Simulation summary

Calculations on a two-dimensional (2D) nanosheet of WSSe with DFT (PBE) (remark: doubtful: it includes the strain energy of another functional's geometry) yield a formation enthalpy of -0.69 eV/atom.

With EAM (force field), we obtain for Pt3NiAl4 (R3) (remark: without LO-TO splitting) a highest phonon wavenumber at q = 0 (without LO–TO splitting) of 317 1/cm.

With RPBE, we obtain for rock-salt InN (Fm-3m) (+1.5% biaxial strain in (001), no Poisson relaxation) an E_strained − E_unstrained of 5.653 meV/atom and a mean in-plane stress (negative in compression) of 4.562 GPa.

With EAM (force field), we obtain for TiMoCu2 (P4mm) (remark: doubtful: it relaxed to a cell whose proportions differ from the given one's by over 8%) a shear modulus (VRH average) of 57.21 GPa, an isotropic Young's modulus in the Voigt–Reuss–Hill (VRH) scheme of 149.2 GPa, a second-order elastic constant C11 of 185.7 GPa, a second-order elastic constant C12 of 110.7 GPa, a second-order elastic constant C13 of 103.3 GPa and a second-order elastic constant C33 of 147.2 GPa.

Calculations on CoPt2NiSi2 (R3m) (external pressure of 3 GPa) with DFT (r2SCAN) yield an atomic volume of 14.0 Å³ per atom.

With SevenNet-l3i5 (machine-learned potential), we obtain for Cs3Bi (Fm-3m) (external pressure of 2 GPa) a shear modulus (VRH average) of 5.78 GPa, an isotropic Young's modulus in the Voigt–Reuss–Hill (VRH) scheme of 15.19 GPa, a second-order elastic constant C11 of 15.45 GPa, a second-order elastic constant C12 of 12.77 GPa, a second-order elastic constant C44 of 13.51 GPa and a VRH Poisson's ratio of 0.315.

Calculations on YIn2N3 (C2/c) (-4.5% biaxial strain in (001), no Poisson relaxation) with DFT (r2SCAN) yield an electron effective mass of 0.19 mₑ.

With r²SCAN+rVV10, we obtain for MnBr2 (C2/m) a unit-cell parameter a of 6.639 Å, a b-axis lattice constant of 3.833 Å, a lattice parameter c of 6.641 Å, a mass per unit volume of 4.479 g cm⁻³, an average nearest-neighbor distance of 2.679 Å and a β (conventional cell) of 109.6 degrees. When MnBr2 (CdI2 type, P-3m1) is measured, the density is 4.385 g/cm³ (298 K, pycnometry in toluene).

With DFT (PBE), we obtain for LuBi2O4Cl (P4/mmm) a second-order elastic constant C13 of 25.09 GPa, a second-order elastic constant C33 of 80.35 GPa, a second-order elastic constant C44 of 17.16 GPa, a VRH Poisson's ratio of 0.283, a polycrystalline longitudinal elastic wave velocity vl of 3.709 km/s and a vt (polycrystal) of 2.041 km/s.

With MACE-MPA-0 (machine-learned potential), we obtain for FeAl2O4 (Fd-3m) (+2% uniaxial strain along [110]) an atomic volume of 10.1 Å³ per atom. Experimentally, unstrained FeAl2O4 (Fd-3m) has a volume of 9.69 Å³/atom (diffraction).

With DFT (PBE), we obtain for Ga3Al2N5 (I-4m2) (+1.5% uniaxial strain along [001]) a unit-cell parameter a of 3.162 Å, a lattice parameter c of 22.73 Å, a mass per unit volume of 4.868 g cm⁻³, an average nearest-neighbor distance of 1.940 Å, a minimum distance from N to its nearest neighbors of 1.913 Å and a longest N–neighbour distance in the first coordination sphere of 1.973 Å.

With MACE-MPA-0 (machine-learned potential), we obtain for La2Bi (I4/mmm) (+0.75% equibiaxial strain in (001)) an E_strained − E_unstrained of 0.969 meV/atom and a mean in-plane stress (negative in compression) of 0.590 GPa.